* Zr5Ge3 (P63/mcm): r2SCAN-L cell parameter a 8.085 Å, cell length c 5.619 Å; vs experimental value: a = 8.049, c = 5.613 Å (hexagonal Mn5Si3-type, powder, XRD Rietveld refinement)